Computed values

According to SevenNet-0 (machine-learned potential), Cu2HgSnSe2Te2 (space group Fmm2, No. 42) (uniaxial [010] strain of +1%) (remark: without LO-TO splitting) has a highest-frequency Γ mode without LO–TO splitting of 176 cm^-1. According to r2SCAN, Cd4PbS4Se (space group R3m) (remark: without LO-TO splitting) has a highest-frequency Γ mode without LO–TO splitting of 299 cm^-1. According to PBEsol, intermetallic VPt (space group Pm-3m, No. 221) (remark: without LO-TO splitting) has a highest-frequency Γ mode without LO–TO splitting of 151 cm^-1. According to PBEsol, MgP (magnesium phosphide) (space group I4/mmm, No. 139) (remark: without LO-TO splitting) has a highest-frequency Γ mode without LO–TO splitting of 470 cm^-1. According to PBEsol, intermetallic Mg4IrPdIn2 (space group P-6m2, No. 187) (remark: without LO-TO splitting) has a highest-frequency Γ mode without LO–TO splitting of 299 cm^-1. According to PET-MAD-S 1.6 (machine-learned potential), In4As3Bi (space group Amm2, No. 38) (remark: without LO-TO splitting) has a highest-frequency Γ mode without LO–TO splitting of 210 cm^-1. According to PBEsol, Ba2Zn2Al (space group Immm) (remark: without LO-TO splitting) has a highest-frequency Γ mode without LO–TO splitting of 294 cm^-1. According to HSE06, Mn3PtN antiperovskite (same cell size and shape as Mn3CuN) (remark: without LO-TO splitting) has a highest-frequency Γ mode without LO–TO splitting of 621 cm^-1. At the PBEsol level, In2GaAlN4 (indium gallium aluminum nitride) (space group P3m1, No. 156) (remark: without LO-TO splitting) shows a highest-frequency Γ mode without LO–TO splitting of 734 cm^-1. At the PBEsol level, intermetallic RhNi3Zn4 (space group P4/mmm, No. 123) (remark: without LO-TO splitting) shows a highest-frequency Γ mode without LO–TO splitting of 277 cm^-1. At the HSE06 level, SrLaAg2Si2 (space group P-3m1) (remark: without LO-TO splitting) shows a highest-frequency Γ mode without LO–TO splitting of 270 cm^-1. At the SevenNet-l3i5 (machine-learned potential) level, LiSi2P3 (space group Imm2, No. 44) (shear strain of +2.25% between the [001] and [100] directions) (remark: without LO-TO splitting) shows a highest-frequency Γ mode without LO–TO splitting of 489 cm^-1. According to CHGNet 0.3.0 (machine-learned potential), CuInSSe (space group I2_12_12_1, No. 24) (remark: without LO-TO splitting) has a highest-frequency Γ mode without LO–TO splitting of 227 cm^-1. At the PBEsol level, LaAgTe (lanthanum silver telluride) (space group P4/nmm, No. 129) (uniaxial [100] strain of -0.75%) (remark: without LO-TO splitting) shows a highest-frequency Γ mode without LO–TO splitting of 148 cm^-1. According to PBEsol, ScSb2 (scandium antimonide) (space group I4/mcm, No. 140) (remark: without LO-TO splitting) has a highest-frequency Γ mode without LO–TO splitting of 267 cm^-1. At the LDA level, BeCu2Br4 (beryllium copper bromide) (space group I-42m, No. 121) (remark: without LO-TO splitting) shows a highest-frequency Γ mode without LO–TO splitting of 492 cm^-1. At the HSE06 level, cobalt phosphosulphide (CoPS) (space group Pmn2_1, No. 31) (uniaxial [100] strain of -2%) (remark: without LO-TO splitting) shows a highest-frequency Γ mode without LO–TO splitting of 506 cm^-1. According to PET-OMAD-S (machine-learned potential), ZrSiC2 (space group Cm, No. 8) (remark: without LO-TO splitting) has a highest-frequency Γ mode without LO–TO splitting of 851 cm^-1. At the HSE06 level, MgCd2ZnSe4 (magnesium cadmium zinc selenide) (space group R3m, No. 160) (same cell size and shape as MgCd2ZnS4) (remark: without LO-TO splitting) shows a highest-frequency Γ mode without LO–TO splitting of 364 cm^-1. According to SevenNet-l3i5+D3(BJ) (machine-learned potential), CaMg3O2S2 (space group C2, No. 5) (remark: without LO-TO splitting) has a highest-frequency Γ mode without LO–TO splitting of 526 cm^-1. In experiments on MoO2 (monoclinic, P21/c), the highest zone-centre phonon is 740 cm⁻¹ (film, Raman spectroscopy). At the PBEsol level, rutile molybdenum(IV) oxide (remark: without LO-TO splitting) shows a highest-frequency Γ mode without LO–TO splitting of 618 cm^-1. As measured, LaNbO4 (C2/c) has a highest zone-centre phonon of 803 cm⁻¹ (at room temperature, by Raman spectroscopy, on a polycrystal). At the PBEsol level, monoclinic lanthanum orthoniobate (-2% biaxial strain parallel to (010)) (remark: without LO-TO splitting) shows a highest-frequency Γ mode without LO–TO splitting of 794 cm^-1. According to HSEsol, intermetallic SrMgAu2In2 (space group P-3m1, No. 164) (remark: without LO-TO splitting) has a highest-frequency Γ mode without LO–TO splitting of 195 cm^-1. At the WC level, K2AlTlTe4 (potassium aluminum thallium telluride) (space group I-42m, No. 121) (remark: without LO-TO splitting) shows a highest-frequency Γ mode without LO–TO splitting of 288 cm^-1.